Q: What does HSE06 hybrid DFT give for RuV5 (Cmmm, No. 65)?
A: The V/N is 12.9 Å³/atom.

Task: estimate the HSE06 hybrid DFT result for As2HfPtSr (I-4m2, No. 119).
Answer: V/N 22.8 Å³/atom

Task: estimate the HSE06 hybrid DFT result for InAlPSb (R3m) (-1.2% uniaxial strain along [1-100]).
Answer: V/N 27.2 Å³/atom

Task: estimate the r2SCAN meta-GGA result for Mg2SeTe (P4/nmm, No. 129) (SL with (m, n) = (2, 2)).
Answer: V/N 23.5 Å³/atom

Task: estimate the PET-OMat-S (machine-learned potential) result for CHfSiSn (R3m, No. 160).
Answer: V/N 18.9 Å³/atom

Task: estimate the r2SCAN+rVV10 result for Ga4GeSi3Te4 (Cm, No. 8).
Answer: V/N 26.9 Å³/atom

Q: What does HSE06 hybrid DFT give for Cl6GeK2Mg (R-3, No. 148)?
A: The V/N is 26.4 Å³/atom.

Task: estimate the PET-OMAD-S (machine-learned potential) result for Mg2O4Zr (C2/m, No. 12).
Answer: V/N 12.9 Å³/atom

Task: estimate the mBEEF result for Nb2MoRu9 (P-3m1).
Answer: V/N 14.1 Å³/atom

Q: What does r2SCAN+SOC give for hexagonal WO3 (P6/mmm)?
A: The V/N is 14.9 Å³/atom.
As measured, WO3 (P6/mmm) has a volume of 14.99 Å³/atom (diffraction).

Q: What does HISS give for HfRuTiZn (I4/mmm, No. 139)?
A: The V/N is 16.0 Å³/atom.

Task: estimate the HISS result for CuTa5 (Cmmm, No. 65).
Answer: V/N 17.1 Å³/atom

Task: estimate the DFT (PBEsol) result for Ag2FePbS4 (Fmm2, No. 42).
Answer: V/N 22.4 Å³/atom

Task: estimate the DFT (PBEsol) result for Ag3Cu2In (P-6m2, No. 187).
Answer: V/N 15.9 Å³/atom

Q: What does rVV10 give for Ge2MnSe4 (R-3m, No. 166) (at p = 2 GPa)?
A: The V/N is 22.1 Å³/atom.

Task: estimate the DFT (PBEsol) result for CSi7 (P-4m2, No. 115).
Answer: V/N 17.3 Å³/atom

Q: What does r2SCAN meta-GGA give for Pt3W2 (I4/mmm, No. 139)?
A: The V/N is 15.3 Å³/atom.

Task: estimate the r2SCAN meta-GGA result for Bi2CuIn8Ni (I4/mmm, No. 139).
Answer: V/N 25.8 Å³/atom

Q: What does PET-OMat-S (machine-learned potential) give for TaIr2Ni (P4/mmm)?
A: The V/N is 14.3 Å³/atom.

Task: estimate the rev-vdW-DF2 result for HfPdIn2 (P4/mmm).
Answer: V/N 19.7 Å³/atom

Q: What does DFT (PBEsol) give for Al6NbTa (C2/m, No. 12)?
A: The V/N is 15.6 Å³/atom.

Q: What does r2SCAN meta-GGA give for zinc-blende ZnSe (F-43m) (-1.5% uniaxial strain along [001])?
A: The V/N is 22.6 Å³/atom.
When unstrained ZnSe (F-43m) is measured, the volume is 22.76 Å³/atom (diffraction).

Q: What does DFT (PBEsol) give for B2FeNi2Pt (Fmm2, No. 42)?
A: The V/N is 9.5 Å³/atom.

Q: What does DFT (PBEsol) give for Ge5S2Se2Te (R3m) (remark: doubtful: it relaxed to a cell whose proportions differ from the given one's by over 8%)?
A: The V/N is 21.6 Å³/atom.

Q: What does DFT (PBEsol) give for AlEuGe2In (P3m1, No. 156)?
A: The V/N is 23.0 Å³/atom.

Task: estimate the DFT-LDA result for AgNaS4SnZn (I-4, No. 82).
Answer: V/N 22.7 Å³/atom

Task: estimate the DFT (PBEsol) result for Li9NSe3 (Pm-3m, No. 221).
Answer: V/N 14.0 Å³/atom

Task: estimate the DFT-LDA result for perovskite KZnF3 (Pm-3m) (at 5 GPa).
Answer: V/N 11.9 Å³/atom
Experiment gives KZnF3 (Pm-3m) at ambient pressure a volume of 13.29 Å³/atom (diffraction).

Q: What does r2SCAN meta-GGA give for LaNiO2 (P4/mmm, No. 123) (biaxial ε_∥ = -0.8%, (001) plane) (remark: doubtful)?
A: The V/N is 13.0 Å³/atom.

Q: What does r2SCAN meta-GGA give for CoIr3Pt8 (C2/m, No. 12) (remark: doubtful)?
A: The V/N is 14.7 Å³/atom.

Q: What does PET-OMat-S (machine-learned potential) give for HfAl2Mn3 (P4/mmm) (remark: doubtful: it relaxed to a cell whose proportions differ from the given one's by over 8%)?
A: The V/N is 14.0 Å³/atom.

Q: What does PET-OMat-S+D3(BJ) (machine-learned potential) give for Al3BrHg3I2S3 (P31m, No. 157)?
A: The V/N is 28.6 Å³/atom.